Simulation summary

LaPd2Si [R-3m]
functional: LDA
heat of formation: -0.85 eV per atom

ordered Co2NiAl0.5In2.5 [I4/mmm]
functional: r2SCAN
remark: doubtful: the cell and its end members may not have kept one structure
ΔH_mix relative to Co2NiAl3 (P4/mmm) and Co2NiIn3 (P4/mmm): 73.05 meV/atom

CuCdAlS3 [Cm]
functional: optB88-vdW
heat of formation: -0.90 eV per atom

LaZrCo2Si2 [P-3m1], (0001) in-plane biaxial strain of -3%
functional: OFR2
density of states within about 0.2 eV of the Fermi energy: 0.898 states/eV per atom

ordered NaMg0.5Cd0.5As [P-4m2]
functional: BEEF-vdW
remark: doubtful: the gap is so narrow that the bands may be inverted
conduction-band effective mass: 0.04 m₀

SrCu2SiS4 [I-42m], (001) in-plane biaxial strain of +1.2%
functional: r²SCAN+D3(BJ)-ATM
calculated energy band gap: 1.52 eV
experiment: unstrained SrCu2SiS4 (P3121): band gap 3.04 eV (powder, 295 K, diffuse reflectance)

Ba5Sb4O15 [P-3m1]
functional: r²SCAN+D3(BJ)
calculated energy band gap: 0.31 eV

2H-TaSe2 [P63/mmc], +0.8% uniaxial strain along [1-100]
functional: rev-vdW-DF2
calculated energy band gap: 0.00 eV
experiment: unstrained TaSe2 (P63/mmc): band gap 0 eV (a metal, no gap)

PtPd2In3 [P4/mmm]
functional: HSE06
heat of formation: -0.67 eV per atom

CaScRh2 [P4/mmm], with the lattice vectors of CaYRh2
functional: PBEsol
phonon contribution to the basal-plane electrical resistivity at room temperature: 4.652 μΩ·cm
phonon resistivity ρph parallel to c at room temperature: 5.173 μΩ·cm
electron-phonon coupling constant λ: 0.110
300 K electron mean free path: 29.14 nm

HfTa2Al4 [I4/mmm]
functional: r2SCAN
heat of formation: -0.36 eV per atom

Pt5Tl [Cmmm]
functional: r2SCAN
heat of formation: -0.02 eV per atom

ScAuGaAl4 [P4/mmm]
functional: OFR2
heat of formation: -0.33 eV per atom

Ag3AsS4 (silver tetrathioarsenate) [I-42m]
functional: PBEsol
heat of formation: -0.08 eV per atom

Mg2InNbO6 [R3]
functional: MACE-MPA-0 (machine-learned potential)
frequency of the lowest Γ-point optical mode (negative values denote imaginary frequencies): 149.6 cm-1

ordered Cs0.5Rb0.5CaP [P4mm]
functional: PBEsol
calculated lowest direct bandgap: 1.804 eV

BaZrSe3 [Pm-3m]
functional: r2SCAN
remark: doubtful
frequency of the lowest Γ-point optical mode (negative values denote imaginary frequencies): -40.78 cm-1
mean clamped-ion dielectric constant: 10.73
polarization-averaged long-wavelength refractive index: 3.276

Sr4Te3 [R-3m], under an applied pressure of 1.5 GPa
functional: PET-OMat-S+D3(BJ) (machine-learned potential)
frequency of the lowest Γ-point optical mode (negative values denote imaginary frequencies): 43.33 cm-1

Ti2TaAl [Fm-3m]
functional: LAK
density of states within about 0.2 eV of the Fermi energy: 1.033 states/eV per atom
average vF: 3.216 10⁵ m/s

Ti4MoS5Se5 [P3m1]
functional: HSE06
calculated energy band gap: 0.00 eV

zinc-blende CdS [F-43m], +2% uniaxial strain along [110]
functional: r2SCAN
calculated energy band gap: 1.47 eV
experiment: unstrained CdS (sphalerite, F-43m): band gap 2.42 eV (298 K)

PCl3 (phosphorus(III) chloride) [P63]
functional: HSE06+D3
frequency of the lowest Γ-point optical mode (negative values denote imaginary frequencies): 30.61 cm-1

WNiSi2 [Cm]
functional: MACE-MPA-0 (machine-learned potential)
G_VRH: 56.01 GPa
E_VRH: 152.8 GPa
polycrystalline Poisson's ratio ν (Hill average): 0.364
longitudinal wave velocity of the polycrystalline aggregate: 5.220 km s⁻¹
transverse elastic wave velocity in the polycrystal: 2.410 km s⁻¹
Debye temperature from elastic constants: 345.0 K

Mg2Zn2S3Te [Amm2], -2.4% uniaxial strain along [010]
functional: r2SCAN
remark: without LO-TO splitting
maximum zone-center phonon frequency (no LO-TO splitting): 393 cm-1